{"formula": "ordered NbAs₀.₂₅P₀.₇₅", "sg": "No. 25", "case": "(001) in-plane biaxial strain of -1.5%", "xc": "r2SCAN meta-GGA", "a [Å]": 3.310, "b-axis length [Å]": 3.326, "c-axis lattice parameter [Å]": 11.70, "ρ [g/cm³]": 6.952, "nearest-neighbor distance averaged over all atoms [Å]": 2.538, "d_min(P–first shell) [Å]": 2.526}
{"formula": "Mg2CdZnSe4", "sg": "Cm", "xc": "r2SCAN meta-GGA", "a [Å]": 15.48, "b-axis length [Å]": 4.188, "c-axis lattice parameter [Å]": 7.254, "ρ [g/cm³]": 4.328, "nearest-neighbor distance averaged over all atoms [Å]": 2.526, "β angle of the conventional unit cell [deg]": 117.7}
{"formula": "BaZrO₃", "sg": "No. 140", "case": "(001) in-plane biaxial strain of +1.5%", "xc": "DFT (PBEsol)", "a [Å]": 5.986, "c-axis lattice parameter [Å]": 8.312, "ρ [g/cm³]": 6.168, "nearest-neighbor distance averaged over all atoms [Å]": 2.258, "d_min(Zr–first shell) [Å]": 2.078, "maximum first-shell bond length around zirconium [Å]": 2.118, "experimental value": "unstrained BaZrO3 (cubic, Pm-3m): density 6.26 g/cm³ (theoretical (X-ray) density)"}
{"formula": "LaRu₂GeP", "sg": "No. 107", "case": "(001) in-plane biaxial strain of +1%", "xc": "r2SCAN meta-GGA", "a [Å]": 4.220, "c-axis lattice parameter [Å]": 10.17, "ρ [g/cm³]": 8.159, "nearest-neighbor distance averaged over all atoms [Å]": 2.542, "d_min(Ge–first shell) [Å]": 2.461, "maximum first-shell bond length around germanium [Å]": 2.803}
{"formula": "Hf₂TiSe₄Te₂", "sg": "No. 156", "xc": "r²SCAN+D3(BJ)", "a [Å]": 3.756, "c-axis lattice parameter [Å]": 19.15, "ρ [g/cm³]": 6.925, "nearest-neighbor distance averaged over all atoms [Å]": 2.674, "d_min(Hf–first shell) [Å]": 2.642, "maximum first-shell bond length around hafnium [Å]": 2.866}
{"formula": "Al₂CO", "sg": "No. 166", "case": "at p = 6 GPa", "xc": "r2SCAN meta-GGA", "a [Å]": 3.033, "c-axis lattice parameter [Å]": 28.94, "ρ [g/cm³]": 3.543, "nearest-neighbor distance averaged over all atoms [Å]": 1.929, "d_min(O–first shell) [Å]": 1.866, "maximum first-shell bond length around oxygen [Å]": 1.973, "experimental value": "Al2CO (wurtzite type, P63mc) at ambient pressure: density 3.09 g/cm³ (X-ray density, x-ray diffraction)"}
{"formula": "BaCu2O2", "sg": "I41/amd", "case": "at 6 GPa", "xc": "r2SCAN meta-GGA", "a [Å]": 5.540, "c-axis lattice parameter [Å]": 10.01, "ρ [g/cm³]": 6.408, "nearest-neighbor distance averaged over all atoms [Å]": 1.971, "d_min(O–first shell) [Å]": 1.821, "maximum first-shell bond length around oxygen [Å]": 1.821, "experimental value": "BaCu2O2 (I41/amd) at ambient pressure: a = 5.722, c = 10.064 Å (diffraction)"}
{"formula": "AlB2-type CrB2", "sg": "P6/mmm", "xc": "r2SCAN meta-GGA", "a [Å]": 2.981, "c-axis lattice parameter [Å]": 3.055, "ρ [g/cm³]": 5.199, "nearest-neighbor distance averaged over all atoms [Å]": 1.915, "average nearest-neighbor distance around Cr (CN = 12) [Å]": 2.301, "experimental value": "a = 2.973 Å (hexagonal), density 5.22 g/cm³ (pycnometry)"}
{"formula": "Ga₄GeAs₂Se", "sg": "No. 121", "xc": "HSE06 hybrid DFT", "a [Å]": 5.715, "c-axis lattice parameter [Å]": 11.50, "ρ [g/cm³]": 5.131, "nearest-neighbor distance averaged over all atoms [Å]": 2.453, "average nearest-neighbor distance around Ga (CN = 4) [Å]": 2.481}
{"formula": "Ba2OTe", "sg": "P4/nmm", "xc": "r2SCAN meta-GGA", "a [Å]": 5.072, "c-axis lattice parameter [Å]": 10.06, "ρ [g/cm³]": 5.367, "nearest-neighbor distance averaged over all atoms [Å]": 2.795, "experimental value": "a = 5.034, c = 9.944 Å (single crystal, 200 K, single-crystal X-ray diffraction)"}
{"formula": "GdSF", "sg": "P4/nmm", "xc": "DFT (PBEsol)", "a [Å]": 3.791, "c-axis lattice parameter [Å]": 6.809, "ρ [g/cm³]": 7.070, "nearest-neighbor distance averaged over all atoms [Å]": 2.575, "experimental value": "a = 3.83, c = 6.85 Å (PbFCl type, X-ray powder diffraction), density 6.85 g/cm³ (tetragonal PbFCl type, X-ray density)"}
{"formula": "BaLaFeO4", "sg": "I4mm", "xc": "r2SCAN meta-GGA", "a [Å]": 3.913, "c-axis lattice parameter [Å]": 13.49, "ρ [g/cm³]": 6.371, "nearest-neighbor distance averaged over all atoms [Å]": 2.138}
{"formula": "Sc₂GaN₃", "sg": "No. 139", "case": "at p = 6 GPa", "xc": "HSE06 hybrid DFT", "a [Å]": 3.111, "c-axis lattice parameter [Å]": 13.05, "ρ [g/cm³]": 5.300, "nearest-neighbor distance averaged over all atoms [Å]": 2.129, "d_min(N–first shell) [Å]": 2.127, "maximum first-shell bond length around nitrogen [Å]": 2.270}
{"formula": "Li3TaS4", "sg": "P-43m", "xc": "DFT (PBEsol)", "a [Å]": 6.021, "ρ [g/cm³]": 2.511, "nearest-neighbor distance averaged over all atoms [Å]": 2.360}
{"formula": "In2Ga3P2As3", "sg": "Imm2", "xc": "r2SCAN meta-GGA", "a [Å]": 4.054, "b-axis length [Å]": 4.074, "c-axis lattice parameter [Å]": 28.93, "ρ [g/cm³]": 5.044, "nearest-neighbor distance averaged over all atoms [Å]": 2.456}
{"formula": "ZrNbSe₄", "sg": "No. 10", "xc": "r²SCAN+D3(BJ)", "a [Å]": 6.186, "b-axis length [Å]": 3.617, "c-axis lattice parameter [Å]": 6.298, "ρ [g/cm³]": 5.892, "nearest-neighbor distance averaged over all atoms [Å]": 2.623, "β angle of the conventional unit cell [deg]": 90.14}